Calculated properties

## K2WO4 [Fd-3m]
PBEsol results
volume: 17 A^3/atom
expt.: K2WO4 (C2/m): volume 18.36 Å³/atom (diffraction)

## ordered In0.5Ga0.5N [Pmc2_1], uniaxial [010] strain of -1.5%
PBEsol results
volume: 13 A^3/atom

## V6SiAs [Pm-3]
r2SCAN results
volume: 13 A^3/atom

## MgZnO2 [P3m1]
PBEsol results
volume: 12 A^3/atom